First-principles data

According to SevenNet-l3i5 (machine-learned potential), AgMo (space group P-6m2, #187) (remark: without LO-TO splitting) has a highest phonon wavenumber at q = 0 (without LO–TO splitting) of 192 cm^-1. At the DFT-PBE level, CaCNi<sub>3</sub> (space group Pm-3m, #221) (remark: without LO-TO splitting) shows a highest phonon wavenumber at q = 0 (without LO–TO splitting) of 480 cm^-1. According to DFT-r2SCAN, double perovskite MoCaBa<sub>2</sub>O<sub>6</sub> has a theoretical band-gap energy of 2.47 eV. At the DFT-PBEsol level, cubic Co<sub>3</sub>O<sub>4</sub> (at 8 GPa) shows a net magnetization of 0.43 μB per atom. According to WC, cubic ReO<sub>3</sub> (+1.5% biaxial strain in the (110) plane) (remark: doubtful) has a mean density of states in a window of roughly ±0.2 eV centred on E<sub>F</sub> of 0.223 states/eV per atom. At the WC level, Fe5Co2Pt2Ni (space group P4/mmm) (+2% uniaxial strain along [110]) shows a mean density of states in a window of roughly ±0.2 eV centred on E<sub>F</sub> of 0.822 states/eV per atom, a spin polarization near the Fermi level of -52.82 % and a highest spin moment of any atom of 2.724 μ_B. According to PBE+D3(BJ), HfSSe (space group P3m1) (+3% shear strain between [0001] and [1-100]) (remark: without LO-TO splitting) has a highest phonon wavenumber at q = 0 (without LO–TO splitting) of 304 cm^-1. According to HSE06@PBE, CdZn3O4 (space group P1) (P1 order with 42% unlike pairs) has a theoretical band-gap energy of 1.94 eV. In experiments on CdZn3O4 (alloy, P63mc), the band gap is 2.46 eV (film, near-band-edge luminescence). According to DFT-PBEsol, InYN<sub>2</sub> (space group P2<sub>1</sub>/m, #11) (-1.5% biaxial strain in the (010) plane) has a V/N of 13.2 Å³ per atom. According to optB88-vdW, VCl<sub>2</sub> (space group C2/m, #12) (+2.25% biaxial strain in the (001) plane, other dimensions held) has a net magnetization of 0.00 μB per atom. At the DFT-PBEsol level, WK<sub>2</sub>O<sub>4</sub> (space group C2/m, #12) shows a V/N of 18.2 Å³ per atom. When WK2O4 (C2/m) is measured, the volume is 18.36 Å³/atom (diffraction). According to GFN1-xTB (tight binding), WSSe (space group P-3m1, #164) (+2% biaxial strain in the (0001) plane) has a theoretical band-gap energy of 0.31 eV. In the lab, WSSe (P3m1) shows an optical gap of 1.84 eV (film, 1 layer, photoluminescence band centre). At the DFT (LDA) level, Tl2NiSnTe4 (space group I-42m) shows a mean density of states in a window of roughly ±0.2 eV centred on E<sub>F</sub> of 0.840 states/eV per atom, a spin polarization near the Fermi level of -3.32 % and a highest spin moment of any atom of 0.073 μ_B. At the SCAN level, Ga4SbP3 (space group P-43m) shows a theoretical E<sub>g</sub> (direct) of 0.681 eV. At the DFT-PBEsol level, RuCo2NiSi8 (space group Cmmm) (-2% biaxial strain in the (001) plane) shows a mean density of states in a window of roughly ±0.4 eV centred on E<sub>F</sub> of 0.315 states/eV per atom, a strain-induced change in total energy of 9.716 meV per atom and an avg. in-plane stress (+ = tension) of -6.061 GPa. According to SevenNet-0 (machine-learned potential), AlInN<sub>2</sub> (space group P3m1, #156) has a Hill-averaged shear modulus G<sub>H</sub> of 76.03 GPa, a Young's modulus (Voigt–Reuss–Hill average) of 197.7 GPa, a single-crystal elastic constant C11 of 266.1 GPa, a single-crystal elastic constant C12 of 118.1 GPa, a single-crystal elastic constant C13 of 96.98 GPa and a single-crystal elastic constant C33 of 327.6 GPa. At the rev-vdW-DF2 level, Fe<sub>2</sub>SSe (space group P4mm, #99) shows a mean density of states in a window of roughly ±0.2 eV centred on E<sub>F</sub> of 0.630 states/eV per atom and an average Fermi velocity of 2.726 10⁵ m/s. At the HSE06@PBE level, CdAl2Se2Te2 (space group P1) shows a theoretical band-gap energy of 1.18 eV. At the SevenNet-l3i5 (machine-learned potential) level, Mo<sub>3</sub>WSi<sub>8</sub> (space group C2/m, #12) (-0.8% biaxial strain in the (001) plane) shows a V/N of 13.5 Å³ per atom. At the HSEsol level, an isolated sheet of SnO (+2.4% uniaxial strain along a shortest lattice vector) shows an electron affinity χ of 2.20 eV. According to PBE+D3(BJ), WTiS2Se2 (space group Cm) has a mean density of states in a window of roughly ±0.2 eV centred on E<sub>F</sub> of 0.440 states/eV per atom. At the DFT-PBE level, AgSrAs (space group P6<sub>3</sub>/mmc, #194) shows a frequency of the lowest Γ-point optical mode (negative values denote imaginary frequencies) of 50.07 cm^-1. According to DFT-PBEsol, CoRuMo<sub>2</sub>Ta<sub>4</sub> (space group R-3m, #166) (-1% biaxial strain in the (0001) plane) has an a-axis length of 4.403 Å, a c of 21.97 Å, a density of 14.53 g/cm3, an average nearest-neighbor distance of 2.699 Å, a shortest Co–X distance (X in the first shell) of 2.695 Å and a first-shell Co bond distance (max.) of 2.722 Å. At the DFT-PBEsol level, SnSi2CGe2 (space group Imm2) (+1.5% shear strain between [001] and [100]) shows an average nearest-neighbor distance of 2.223 Å, a shortest Sn–X distance (X in the first shell) of 2.262 Å and a first-shell Sn bond distance (max.) of 2.262 Å. At the DFT-PBE level, Sn3Ge5 (space group P3m1) (+1% uniaxial strain along [1-100]) shows an a-axis length of 4.336 Å, a c of 28.23 Å, a density of 5.232 g/cm3, an average nearest-neighbor distance of 2.596 Å, a shortest Sn–X distance (X in the first shell) of 2.659 Å and a first-shell Sn bond distance (max.) of 2.861 Å. At the DFT-PBEsol level, NbTaNa<sub>2</sub>O<sub>6</sub> (space group Pm, #6) shows a minimum nearest-neighbour distance for Nb of 1.873 Å. According to PET-OMAD-S (machine-learned potential), MoW<sub>2</sub>TaN<sub>4</sub> (space group P3m1, #156) (+1.2% biaxial strain in the (0001) plane) has a V/N of 12.1 Å³ per atom. At the PW91 level, SnGe (space group F-43m, #216) shows a V/N of 30.5 Å³ per atom. According to DFT-PBE, normal spinel SnZn<sub>2</sub>O<sub>4</sub> (space group Fd-3m, #227) has a V/N of 11.9 Å³ per atom. According to DFT-PBE, PbGa2ZrO6 (space group R32) has a theoretical E<sub>g</sub> (direct) of 2.589 eV. At the DFT-r2SCAN level, HfGe<sub>2</sub>SiO<sub>8</sub> (space group Pmmm, #47) shows a V/N of 9.8 Å³ per atom. According to BLYP, Ta2VO6 (space group P42/mnm) (spins alternating (001) planes) has a theoretical band-gap energy of 0.00 eV.